PET-OMAD-S (machine-learned potential) run on titanium vanadium silicide (TiVSi4) (No. 22), ε_biax = -1% in the (100) plane finished: average volume per atom = 12.9 Å^3/atom
SevenNet-l3i5 (machine-learned potential) run on beryllium palladium fluoride (BePdF6) (No. 148), ε_biax = -3.6% in the (0001) plane finished: average volume per atom = 9.9 Å^3/atom
PBE+D3(BJ) run on ordered GaSe0.5S0.5 (No. 187), under uniaxial strain of -1.6% in the [11-20] direction finished: average volume per atom = 22.9 Å^3/atom
PET-OMat-S (machine-learned potential) run on omega-Zr (No. 191) finished: average volume per atom = 23.2 Å^3/atom [experiment: Zr (Im-3m): volume = 23.72 Å³/atom (diffraction)]
PBEsol run on PtFeNi6 (Fm-3m), +1.5% biaxial strain in the (001) plane finished: average volume per atom = 11.3 Å^3/atom
PBEsol run on gold arsenide (Au3As) (No. 221) finished: average volume per atom = 17.6 Å^3/atom
r2SCAN run on KLaZrTiO6 (P2/m), at 6 GPa finished: average volume per atom = 12.6 Å^3/atom
MACE-MPA-0 (machine-learned potential) run on cobalt nickel silicide (CoNiSi4) (No. 123), ε_biax = -3.6% in the (001) plane finished: average volume per atom = 12.8 Å^3/atom
PBE+D3(BJ) run on molybdenum tin sulfide (Mo3SnS8) (No. 25), ε_biax = +2.4% in the (010) plane finished: average volume per atom = 19.2 Å^3/atom
WC run on indium gallium aluminum antimonide (InGa3Al2Sb6) (No. 156) finished: average volume per atom = 30.3 Å^3/atom
PBE run on Suzuki-type Cl8CoLi6, ε_biax = -0.8% in the (111) plane finished: average volume per atom = 17.9 Å^3/atom [experiment: unstrained Cl8CoLi6 (Fm-3m): volume = 17.99 Å³/atom (diffraction)]
MACE-MPA-0 (machine-learned potential) run on ordered AlAs0.5Sb0.5 (No. 160), under uniaxial strain of -3% in the [0001] direction finished: average volume per atom = 26.0 Å^3/atom
SevenNet-0 (machine-learned potential) run on manganese gallium tin oxide (MnGa2SnO6) (No. 187) finished: average volume per atom = 12.3 Å^3/atom
PBE run on FeBi intermetallic (No. 63) (remark: not the ground state) finished: average volume per atom = 20.6 Å^3/atom
PBEsol run on hafnium niobium tungsten nitride (Hf3Nb2WN6) (No. 65), pressure: 5 GPa finished: average volume per atom = 10.6 Å^3/atom
rev-vdW-DF2 run on Mn2PBr (R3m) finished: average volume per atom = 19.4 Å^3/atom
PBE run on niobium tungsten molybdenum carbide (NbW2Mo3C6) (No. 156), under uniaxial strain of +3% in the [11-20] direction finished: average volume per atom = 10.8 Å^3/atom
PET-OMat-S (machine-learned potential) run on tantalum niobium tungsten silicide (TaNbWSi6) (No. 3) finished: average volume per atom = 14.3 Å^3/atom
r2SCAN+rVV10 run on AgIn2 intermetallic (No. 166) finished: average volume per atom = 22.3 Å^3/atom [experiment: AgIn2 (I4/mcm): volume = 22.17 Å³/atom (diffraction)]
PET-OMat-S (machine-learned potential) run on Cd2AsCl (R-3m), at 2 GPa finished: average volume per atom = 23.6 Å^3/atom
LDA run on ordered Sn0.5Ge0.5Se2 (No. 10), ε_biax = +3% in the (100) plane finished: average volume per atom = 22.6 Å^3/atom
PBEsol run on lanthanum rhodium germanide (LaRhGe3) (No. 107) finished: average volume per atom = 19.4 Å^3/atom
PBE run on titanium vanadium oxide (Ti3VO8) (No. 12) finished: average volume per atom = 10.5 Å^3/atom
MACE-MPA-0 (machine-learned potential) run on scandium nickel phosphide (ScNiP) (No. 216) finished: average volume per atom = 15.0 Å^3/atom